Computed values

According to r²SCAN, HfO2: polar orthorhombic HfO2 with 1 O, 1 Y and 2 H added, and 1 Hf removed, in charge state +1, structure 28480a has an energy referenced to the starting point of -0.65 eV.
At the r²SCAN level, B2 ZnZr shows a theoretical density of 7.09 g/cc, an E_hull (compound itself excluded from the hull) of -30 meV per atom, an E_coh per atom of 3.90 eV per atom and a density of states at the Fermi level of 0.16 per eV per atom.
According to rev-vdW-DF2, La2SbI2 [P-3m1] has an E_form of -1.43 eV per atom.
According to r²SCAN+rVV10, Ni4Th4Na [Pmmn, orthorhombic] has a theoretical band gap of 0.00 eV.
At the PBE level, Au Σ11(113) with Na shows a boundary energy σGB of 0.062 J/m², an ideal work of separation of 1.50 J/m², a segregation energy of the most weakly bound segregant of -0.075 eV and an excess volume per GB area ΔV/A of 0.551 Å.
At the r²SCAN level, UPbO4 [R-3m, rhombohedral] shows a high-frequency dielectric constant ε∞ (r2SCAN) of 7.13.
At the r²SCAN level, Al3La2Si [Pmm2, orthorhombic] shows an E_form of -0.64 eV per atom.
According to r²SCAN, the (211) surface plane of BeIr [Pm-3m, cubic] has an E_vac − EF of 5.00 eV.
At the r²SCAN+rVV10 level, RbSiN2H [Cmce, orthorhombic] shows a theoretical density of 3.57 g/cc, an E_hull (compound itself excluded from the hull) of -20 meV per atom and an E_coh per atom of 4.36 eV per atom.
According to r²SCAN+rVV10, against HSE06's band edges, an interstitial hydrogen atom (H_i) in ReTeSe [F-43m, cubic] has a donor level below the CBM of 0.52 eV, an acceptor level of interstitial hydrogen above the valence-band maximum of 0.11 eV and a depth of the deepest CTL from the closest band edge of 0.11 eV.
According to r²SCAN+rVV10, the (001) surface plane of Ni4Th4K [Pmmn, orthorhombic] (treated as non-magnetic) has an E_vac − EF of 2.42 eV.
At the the study of a defect in HSE06 (on r²SCAN+rVV10's structures) level, an interstitial hydrogen atom (H_i) in CuTe2Br [P21/c, monoclinic] shows an EC − ED (HSE06) of 0.38 eV and a min(ET − EV, EC − ET) for the deepest defect level in HSE06 of 0.38 eV.
At the r²SCAN+rVV10 level, Pt3CaS4 [Pm-3n, cubic] shows an average volume per atom of 18.0 Å^3/atom.
According to r²SCAN+D4, sudovikovite (PtSe2) has an E_form of -0.45 eV per atom.
According to r²SCAN, LaNi4Cd [F-43m] has a net magnetization of 0.13 Bohr magnetons per atom.
According to r²SCAN+rVV10, PaCu3S4 [P-43m, cubic] has an E_form of -0.51 eV per atom.
According to r²SCAN, MnSrF6 [R-3m, rhombohedral] has a maximum on-site magnetic moment of 2.43 μB, a μ_0M_s of 0.00 T and a lowest energy among non-FM spin configurations, referenced to FM of -1 meV per magnetic atom.
At the r²SCAN+rVV10 level, CdCl2O6 [Fdd2, orthorhombic] shows a net magnetization of 0.00 Bohr magnetons per atom.
At the r²SCAN level, Al4NiLa [Cmcm, orthorhombic] shows a theoretical density of 4.61 g/cc, an E_hull (compound itself excluded from the hull) of 33 meV per atom, an E_coh per atom of 4.38 eV per atom and a density of states at the Fermi level of 0.33 per eV per atom.
At the r²SCAN level, Rh on 2-plane MgS on InP(110) shows an electron Schottky barrier of 1.00 eV.
According to r²SCAN+rVV10, the (001) surface plane of Bi2Pt5MgCs [P4/mmm, tetragonal] has an E_vac − EF of 1.77 eV.
At the r²SCAN level, ScMg2 [Cmcm] shows an E_form of 0.04 eV per atom.
According to r²SCAN, MoS2 with 30% WS2, doped with 10^20.7 cm⁻³ Nb, grown at 1100 °C with anion share 0.88 and 10^−4 bar of hydrogen, annealed at 675 °C (remark: hydrogen from H2 or its compound with the anion, whichever gives it the lower chemical potential) has a common logarithm of the number of holes per cubic centimeter of 20.70, a log₁₀(solubility/cm⁻³) of 20.89 and a supersaturation Δμ of -0.148 eV.
At the LDA level, Al2CaO4 [P21/m, monoclinic] (compare: structure) shows a LDA equilibrium volume of 10.42 Å^3/atom and a LDA formation energy of -3.422 eV per atom. In the lab, Al2CaO4 (P21/c) shows a volume of 12.73 Å³/atom (diffraction) and a formation enthalpy of -560 kcal/mol (298 K).
At the r²SCAN level, LaRu2C2 [Fddd] shows a theoretical band gap of 0.00 eV.
At the r²SCAN level, Sc2Na3O4F [R-3m, rhombohedral] shows a theoretical density of 3.44 g/cc and an E_coh per atom of 5.43 eV per atom.
According to r²SCAN, delafossite CuAlO2 [R-3m] has a theoretical smallest direct gap of 2.85 eV.
At the PBE level, the Ag3Pd overlayer on the Pt(111) substrate at 150 °C shows a d-band center of -3.81 eV, an energy change of the most favourable swap with the second atomic layer of -0.01 eV, a CO adsorption energy E_ads of -1.46 eV, a ν(M–CO) of atop CO of 445 cm-1 and a CO coverage θ of 0.25 ML.
According to r²SCAN, BeAcSi [I41md, tetragonal] has a net magnetization of 0.24 Bohr magnetons per atom.
At the r²SCAN level, the (10-10) surface plane of InPtLi4 [P6/mmm, hexagonal] shows an E_surf of 0.70 J/m².
According to the study of a defect (r²SCAN+rVV10, against HSE06's band edges), an interstitial hydrogen atom (H_i) in PbRbBr3 [Pnma, orthorhombic] has a defect formation energy (DFE) with EF at the center of the band gap, under defect-favoring growth conditions of 2.15 eV and a formation energy of H_i⁺ at the VBM of 0.79 eV.
At the r²SCAN+rVV10 level, Mg2ZnI6 [P-31m] shows a net magnetization of 0.00 Bohr magnetons per atom.